Simulation summary

r2SCAN with the gap of HSE06, with independent particles predicts that double perovskite Sr2TmRuO6 has a film's extinction coefficient k at 365 nm of 0.60 and a film's refractive index n at 365 nm of 2.32.
r2SCAN+U gives monoclinic TlScCr2O8 in C2/m a net magnetic moment of 0.00 μB/atom.
DFT (r2SCAN) gives hexagonal BaGeSi3O9 in P-6c2 a lattice thermal conductivity along a at 300 K by the Boltzmann equation in r2SCAN of 3.18 W/(m K), a lattice thermal conductivity along b at 300 K by the Boltzmann equation in r2SCAN of 3.18 W/(m K), a lattice thermal conductivity along c at 300 K by the Boltzmann equation in r2SCAN of 6.72 W/(m K), a free path beyond which half of the heat is carried at 300 K by the Boltzmann equation in r2SCAN of 13.0 nm, a mean lattice thermal conductivity with one isotope of each element at 300 K by the Boltzmann equation in r2SCAN of 4.45 W/(m K) and a share of the heat-carrying phonons' scattering that is by four-phonon collisions at 300 K by the Boltzmann equation in r2SCAN of 7.0 %.
DFT (r2SCAN) gives Cu2Al2TeS3 in C2 a lattice thermal conductivity in its best direction at 300 K by the Boltzmann equation in r2SCAN of 6.36 W/(m K).
Boltzmann equation in r2SCAN, with Na's mass set to 6.9 gives Na2ZnGeO4 in Pc (temperature: 300, mass of: Na, mass: 6.9) a mean lattice thermal conductivity at 300 K by the Boltzmann equation in r2SCAN, with one element's mass changed of 7.96 W/(m K), a lattice thermal conductivity in its best direction at 300 K by the Boltzmann equation in r2SCAN, with one element's mass changed of 9.07 W/(m K), a lattice thermal conductivity in its worst direction at 300 K by the Boltzmann equation in r2SCAN, with one element's mass changed of 6.30 W/(m K), a ratio of the best direction's lattice thermal conductivity to the worst's at 300 K by the Boltzmann equation in r2SCAN, with one element's mass changed of 1.44, a mean lattice thermal conductivity with one isotope of each element at 300 K by the Boltzmann equation in r2SCAN, with one element's mass changed of 8.07 W/(m K) and a mean width of the phonons, as a share of their frequency, at 300 K by the Boltzmann equation in r2SCAN, with one element's mass changed of 1.90 %.
Boltzmann equation in r2SCAN+rVV10 predicts that pyrite-type MgTe2 has a share of the lattice thermal conductivity that is tunnelling between modes at 300 K by the Boltzmann equation in r2SCAN of 2.22 %, a ratio of the best direction's lattice thermal conductivity to the worst's at 300 K by the Boltzmann equation in r2SCAN of 1.00, a lattice thermal conductivity in its worst direction at 300 K by the Boltzmann equation in r2SCAN of 4.39 W/(m K), a mean width of the phonons, as a share of their frequency, at 300 K by the Boltzmann equation in r2SCAN of 1.38 % and a mean lattice thermal conductivity in r2SCAN with dispersion forces at 300 K of 4.39 W/(m K).
DFT (r2SCAN) gives a (110) slab of orthorhombic Ca3Al2Sb4 in Pnnm a surface energy of 0.57 J/m2.
DFT (r2SCAN) gives monoclinic Sc2SnTe4 in C2/m a shear modulus of 23 GPa and a Young's modulus of 57 GPa.
Boltzmann equation in r2SCAN, with Si's mass set to 72.6 gives thorite (ThSiO4) (temperature: 300, mass of: Si, mass: 72.6) a share of the lattice thermal conductivity that is tunnelling between modes at 300 K by the Boltzmann equation in r2SCAN, with one element's mass changed of 2.00 %, a share of the heat-carrying phonons' scattering that is by four-phonon collisions at 300 K by the Boltzmann equation in r2SCAN, with one element's mass changed of 4.0 %, a free path beyond which half of the heat is carried at 300 K by the Boltzmann equation in r2SCAN, with one element's mass changed of 75.0 nm, a lattice thermal conductivity along a at 300 K by the Boltzmann equation in r2SCAN, with one element's mass changed of 13.32 W/(m K), a lattice thermal conductivity along b at 300 K by the Boltzmann equation in r2SCAN, with one element's mass changed of 13.32 W/(m K) and a lattice thermal conductivity along c at 300 K by the Boltzmann equation in r2SCAN, with one element's mass changed of 17.04 W/(m K).
Boltzmann equation in r2SCAN gives CaGeO3 wollastonite in P-1 a share of the lattice thermal conductivity that is tunnelling between modes at 300 K by the Boltzmann equation in r2SCAN of 21.44 %, a ratio of the best direction's lattice thermal conductivity to the worst's at 300 K by the Boltzmann equation in r2SCAN of 1.37, a lattice thermal conductivity in its worst direction at 300 K by the Boltzmann equation in r2SCAN of 2.25 W/(m K), a mean width of the phonons, as a share of their frequency, at 300 K by the Boltzmann equation in r2SCAN of 3.94 % and a mean lattice thermal conductivity in r2SCAN at 300 K of 2.7 W/(m K).
DFT (r2SCAN) gives tetragonal CeMo2Si2C in P4/mmm a largest atomic moment of 0.70 μB, a magnetisation of 0.00 T, a size of the spin polarisation at Fermi level of 0.00 % and a lead of parallel spins over the best other order of -29 meV per magnetic atom.
DFT (r2SCAN) predicts that orthorhombic LaRhGa4 in Cmcm has a London penetration depth without defects in r2SCAN, with any correction for spin-orbit coupling of 54 nm, a coherence length without defects in r2SCAN, with any correction for spin-orbit coupling of 1782 nm, a product of λ and the phonons' mean square energy in r2SCAN, with any correction for spin-orbit coupling of 82 meV² and a logarithmic mean energy of the phonons that couple in r2SCAN, with any correction for spin-orbit coupling of 11.4 meV.
DFT (r2SCAN) predicts that rhombohedral Fe3Ge2 in R-3m has a bulk modulus of 123 GPa.
hybrid DFT (HSE06) predicts that rhombohedral Ca4HfO6 in R-3c has a lattice thermal conductivity along a at 300 K by the Boltzmann equation in HSE06 of 1.70 W/(m K), a lattice thermal conductivity along b at 300 K by the Boltzmann equation in HSE06 of 1.70 W/(m K), a lattice thermal conductivity along c at 300 K by the Boltzmann equation in HSE06 of 3.17 W/(m K), a free path beyond which half of the heat is carried at 300 K by the Boltzmann equation in HSE06 of 7.3 nm, a mean lattice thermal conductivity with one isotope of each element at 300 K by the Boltzmann equation in HSE06 of 2.19 W/(m K) and a share of the heat-carrying phonons' scattering that is by four-phonon collisions at 300 K by the Boltzmann equation in HSE06 of 13.6 %.
DFT (r2SCAN) predicts that the (110) surface of NiGaSn in F-43m (no spin) has a surface energy of 1.05 J/m2.
DFT (r2SCAN) gives monoclinic Mg2Nb2O7 in C2/m a volume of 13.5 Å³/atom.
DFT (r2SCAN) gives NaCl-type DySe a width of the clear window above the lowest plasmon of 0.00 eV, a width of the hyperbolic range of photon energy of 0.00 eV, a chroma C* of 46, a lightness L* of 83.8, a redness a* of 1 and a yellowness b* of 46.
DFT (r2SCAN) predicts that monoclinic RhPd3Bi8 in P2/m has a logarithmic mean energy of the phonons that couple in r2SCAN of 7.8 meV, a London penetration depth without defects in r2SCAN of 51 nm, a coherence length without defects in r2SCAN of 3114 nm and a product of λ and the phonons' mean square energy in r2SCAN of 47 meV².
HSE06 with spin-orbit coupling where it matters, averaged at 300 K gives rhombohedral Dy2GeI2 in R-3m (remark: without spin-orbit coupling) a mean hole mass in HSE06 of 0.72 mₑ.
r2SCAN+rVV10 with independent particles and HSE06's gap, at long wavelengths gives MgGeP2 in I-42d a long-wave birefringence by independent particles of 0.042 and a long-wave refractive index by independent particles of 2.87.
r2SCAN, for the best-conducting or the mean polarisation predicts that Ti5ON4 in Immm (wavelength: 633, thickness: 10) (remark: above a zero of ε1 at 3.20 eV that is too damped to count) has an energy of the lowest plasmon for the best-conducting or the mean polarisation of 12.43 eV.
Experimentally, NaMnGe2O6 (C2/c) has an ordered moment of 1.92 μB (for Mn, 3 K, neutron powder diffraction). r2SCAN+U gives pyroxene NaMnGe2O6 a largest atomic moment of 3.36 μB, a magnetisation of 0.40 T and a lead of parallel spins over the best other order of 2 meV per magnetic atom.
hybrid DFT (HSE06) gives Cu2ZnSnSeS3 in Cm a computed least direct gap of 1.00 eV.
r2SCAN+rVV10 predicts that CdSnAsP in I212121 has a density of 5.28 g/cm³, an energy above competing phases of 4 meV/atom and a cohesive energy of 3.01 eV/atom.
phonons at Γ and the response to a field (r2SCAN+D4) gives orthorhombic AuAsS in Pca2_1 a static permittivity, as AMSET was given it of 15.7 and a polar phonon's effective energy of 17 meV.
r2SCAN+U gives orthorhombic Sr2Mn2O5 in Pbam a density of 5.35 g/cm³ and an energy above competing phases of -20 meV/atom.
r2SCAN, from the optical spectrum gives monoclinic Ho5S7 in C2/m a plasma energy of the free electrons of 2.23 eV.
r2SCAN+rVV10 gives the (10-14) surface of SrCu4As2 in R-3m a surface energy of 0.95 J/m2.
Boltzmann equation in r2SCAN predicts that Mg2Ge2As3P in C2 has a share of the lattice thermal conductivity that is tunnelling between modes at 300 K by the Boltzmann equation in r2SCAN of 1.00 %, a ratio of the best direction's lattice thermal conductivity to the worst's at 300 K by the Boltzmann equation in r2SCAN of 1.14, a lattice thermal conductivity in its worst direction at 300 K by the Boltzmann equation in r2SCAN of 13.55 W/(m K), a mean width of the phonons, as a share of their frequency, in r2SCAN at 300 K of 0.8 % and a mean lattice thermal conductivity at 300 K by the Boltzmann equation in r2SCAN of 14.29 W/(m K).
DFT (r2SCAN) predicts that rhombohedral AlGeSe in R-3m has a shear modulus of 18 GPa and a Young's modulus of 44 GPa.
hybrid DFT (HSE06) gives layered α-LiAlO2 an electronic permittivity of 2.90, a lowest optical vibration at Γ of 247 cm⁻¹ and a highest vibration at Γ, with the longitudinal shift of 861 cm⁻¹.
r2SCAN+U predicts that SrCu2O3 in Cmmm has a density of 5.50 g/cm³ and an energy above competing phases of 10 meV/atom.